First-principles data

ordered SnCdSe0.5Te1.5 (R3m, #160); rVV10; density of states within about 0.2 eV of the Fermi energy 0.231 states/eV per atom
V2NbFe (Fm-3m, #225); PBEsol (remark: without LO-TO splitting); ω_max(Γ) 274 1/cm
Sc2Co2RuIr (C2/m); PBEsol; density of states within about 0.4 eV of the Fermi energy 1.085 states/eV per atom; near-EF spin polarization -11.85 %; G_Hill 70.79 GPa; VRH Young's modulus 189.5 GPa; max. Γ phonon freq. (computed cell) 312.0 1/cm; maximum local spin moment 0.351 μB
HfIn2Tl (I-4m2); PET-OMat-S (machine-learned potential); formation energy 0.05 eV atom⁻¹
ReAlSn (I4mm, #107); r2SCAN; calculated minimum direct band gap 1.024 eV
ordered Hf0.5Zr0.5V5 (C2/m, #12), (001) in-plane biaxial strain of -1.6%; HSE06; calculated electronic band gap 0.00 eV
TlBr2I (P63/mmc); AM05; average volume per atom 50.2 A^3/atom
ordered W0.5Mo0.5S1.5Se0.5 (P3m1, #156), under 2 GPa pressure; HSE06+D3(BJ); calculated electronic band gap 1.06 eV
FeTaTe3 (P2_1/m, #11); r²SCAN+D3(BJ); density of states within about 0.4 eV of the Fermi energy 0.506 states/eV per atom; near-EF spin polarization -35.73 %; maximum local spin moment 2.731 μB
MgCoGe (P4/nmm, #129), (001) in-plane biaxial strain of +1.5%; r2SCAN; cell length a 3.914 Å; unit-cell parameter c 6.039 Å; density ρ 5.595 g cm⁻³; average distance from each atom to its closest neighbor 2.496 Å; shortest Co–X distance (X in the first shell) 2.378 Å; maximum distance from Co to its first-shell neighbors 2.378 Å [measured: unstrained MgCoGe (P4/nmm): a = 3.896, c = 6.193 Å (X-ray diffraction)]
AuAlTe2 (I-42d); MACE-MPA-0 (machine-learned potential); bulk modulus B0 47 GPa
KLuIn2Br6 (R3); r2SCAN; density ρ 4.117 g cm⁻³; average distance from each atom to its closest neighbor 2.898 Å; cell length a 8.100 Å; average Lu-site bond length (6 nearest neighbors) 2.751 Å
AlSb (F-43m), -1% uniaxial strain along [111]; r2SCAN; average volume per atom 29.4 A^3/atom [measured: unstrained AlSb (F-43m): volume = 28.86 Å³/atom (diffraction)]
PbNb2O6 (C2/m); HSEsol (remark: without LO-TO splitting); ω_max(Γ) 866 1/cm
Mg4IrAuSn2 (P-6m2); PBEsol; bulk modulus B0 85 GPa
AgZn2AlSe2S2 (Fmm2, #42); optB86b-vdW; me* 0.15 m_0
LuInC3N6 (R3); PBEsol; me* 0.85 m_0
HfZnNi (I4mm); PET-OMat-S (machine-learned potential); average volume per atom 15.4 A^3/atom
Au3Si (I4/mcm, #140), in the unit cell of Ir3Si; PBEsol; average distance from each atom to its closest neighbor 2.485 Å; average Au-site bond length (first coordination sphere) 2.722 Å
gamma-Si3N4 (Fd-3m, #227); PBEsol; lowest q = 0 optical phonon frequency ν_opt (minus sign if imaginary) 309.1 1/cm; one-third of the trace of the high-frequency dielectric tensor 5.314; orientationally averaged refractive index in the long-wavelength limit 2.305; birefringence (ne − no) 0.000 [measured: Si3N4 (amorphous): refractive index = 2.06 (at 436 nm); Si3N4 (phase not stated): electronic permittivity = 4]
ordered ScTe0.5S0.5 (R3m, #160), ε_biax = +2% in the (11-20) plane, all other strains zero; PET-OMat-S (machine-learned potential); energy relative to the unstrained structure 10.50 meV atom⁻¹; half-trace of the in-plane stress tensor (compression negative) 3.669 GPa
ordered Hg0.5Zn0.5S (Pna2_1, #33), (001) in-plane biaxial strain of +1%; PET-MAD-S 1.6 (machine-learned potential); average volume per atom 22.9 A^3/atom
LaGaSe2 (P2_1, #4), (001) in-plane biaxial strain of +2%; SCAN; calculated electronic band gap 0.95 eV
LaCu (Cmcm, #63); LDA; density of states within about 0.2 eV of the Fermi energy 0.921 states/eV per atom; Fermi-surface average of vF 2.859 10⁵ m/s